Compound & Space group & Case & Theory & V/N [Å³/atom] & expt. \\
\hline
rhombohedral MgZnO2 (magnesium zinc oxide) & R3m & at a pressure of 6 GPa & rigid-ion Morse (force field) & 11.4 & - \\
tetragonal Ca2Sb (calcium antimonide) & I4/mmm & - & vdW-DF2 & 33.1 & Ca2Sb (I4mm): volume 30.04 Å³/atom (diffraction) \\
Pt4SiGe3 & Pm & +3% biaxial strain in the (001) plane & PBEsol & 16.3 & - \\
trigonal Ba2SiVS6 & P-3m1 & - & PBEsol & 21.3 & - \\
trigonal SnSi2 (tin silicide) & P3m1 & - & PBEsol & 24.5 & - \\
monoclinic intermetallic CoNiAu2Sn4 & C2/m & biaxial ε∥ = -3%, (001) plane & WC & 19.0 & - \\
1T-NiTe2 & P-3m1 & - & PBE+D3(BJ) & 21.7 & volume 22.94 Å³/atom (diffraction) \\
monoclinic GaAl5Sb6 (gallium aluminum antimonide) & Cm & - & PET-MAD-S 1.6 (machine-learned potential) & 29.5 & - \\
orthorhombic intermetallic Mo2CoCu & Pmm2 & at a pressure of 8 GPa & SevenNet-0 (machine-learned potential) & 12.9 & - \\
monoclinic SrCaNi4As4 (strontium calcium nickel arsenide) & C2/m & - & PBEsol & 16.6 & - \\
BaSc2ZrO6 & P4/mmm & - & r²SCAN & 13.0 & - \\
B2 CoAl & Pm-3m & - & MEAM (force field) & 11.7 & - \\
orthorhombic V2SeS & Pmmn & biaxial ε∥ = +1.6%, (010) plane & PET-OMAD-S (machine-learned potential) & 14.3 & - \\
monoclinic Pt3PdSi4 (platinum palladium silicide) & Pm & biaxial ε∥ = +1.2%, (100) plane & PBEsol & 15.0 & - \\
protoenstatite (MgSiO3) & - & biaxial ε∥ = +2.4%, (001) plane & LDA & 10.8 & unstrained MgSiO3 (Pbcn): volume 10.75 Å³/atom (diffraction) \\
low quartz (SiO2) & - & biaxial ε∥ = +1.5%, (0001) plane & PET-OMat-S (machine-learned potential) & 13.6 & unstrained SiO2 (P3221): volume 12.57 Å³/atom (diffraction) \\